Computed values

- NbSiC2 in P-4m2: PET-OMAD-S (machine-learned potential) average volume per atom 12.2 Å³/atom
- HfZrB2 in P4/mmm: optB88-vdW average volume per atom 14.5 Å³/atom
- rutile GeO2 in P4_2/mnm, -2.4% (001) biaxial strain: DFT-PBE average volume per atom 9.6 Å³/atom [experimental value: unstrained GeO2 (P42/mnm): volume 9.26 Å³/atom (diffraction)]
- cubic BN, -3% (001) biaxial strain: DFT-PBEsol average volume per atom 5.6 Å³/atom [experimental value: unstrained BN (F-43m): volume 5.91 Å³/atom (diffraction)]
- AlI in P6_3/mmc: DFT-PBEsol average volume per atom 31.9 Å³/atom
- B2 NiAl in Pm-3m: DFT-PBE average volume per atom 12.1 Å³/atom [experimental value: volume 11.96 Å³/atom (diffraction)]
- Ti2Ag in I4/mmm: DFT (LDA) average volume per atom 16.0 Å³/atom
- LaGa6 in Pm-3m: DFT (LDA) average volume per atom 27.4 Å³/atom
- MgZnSSe in Pmm2: DFT-PBEsol average volume per atom 22.4 Å³/atom
- HfZrSi2O8 in I-4m2: DFT-PBEsol average volume per atom 10.8 Å³/atom
- YC6 in Pm-3m: DFT-PBEsol average volume per atom 8.9 Å³/atom
- LiZnF3 in Pm-3m: DFT-PBEsol average volume per atom 12.5 Å³/atom
- zincblende AlAs: PET-OMat-S (machine-learned potential) average volume per atom 23.6 Å³/atom [experimental value: volume 22.67 Å³/atom (diffraction)]
- LiBSiO4 in I-4, +1.6% (001) biaxial strain: DFT-PBEsol average volume per atom 9.7 Å³/atom [experimental value: unstrained LiBSiO4 (I-4): volume 9.29 Å³/atom (diffraction)]
- NbMo in Pm-3m: LAK average volume per atom 17.6 Å³/atom
- wurtzite InN in P63mc, at 3 GPa: AM05 average volume per atom 15.2 Å³/atom [experimental value: InN (P63mc) at ambient pressure: volume 15.39 Å³/atom (diffraction)]
- TiWAlC in P-6m2: DFT-r2SCAN average volume per atom 13.3 Å³/atom
- L12 YIn3, -0.5% (001) biaxial strain: DFT-PBEsol average volume per atom 23.6 Å³/atom [experimental value: unstrained YIn3 (Pm-3m): volume 24.33 Å³/atom (diffraction)]
- SrC2-I, -2% axial strain in the [110] direction: CHGNet 0.3.0 (machine-learned potential) average volume per atom 19.1 Å³/atom [experimental value: unstrained SrC2 (I4/mmm): volume 19.09 Å³/atom (diffraction)]
- rutile IrO2: MACE-MPA-0 (machine-learned potential) average volume per atom 11.1 Å³/atom [experimental value: volume 10.68 Å³/atom (diffraction)]
- Li8SnO6 in R-3: PET-MAD-S 1.6 (machine-learned potential) average volume per atom 8.7 Å³/atom [experimental value: volume 8.77 Å³/atom (diffraction)]
- TiTaNb2 in P4mm: DFT-r2SCAN average volume per atom 17.8 Å³/atom
- Pt2Al3 in P-3m1: DFT-PBEsol average volume per atom 15.9 Å³/atom
- W2Nb in I4/mmm: PBE+SOC average volume per atom 16.7 Å³/atom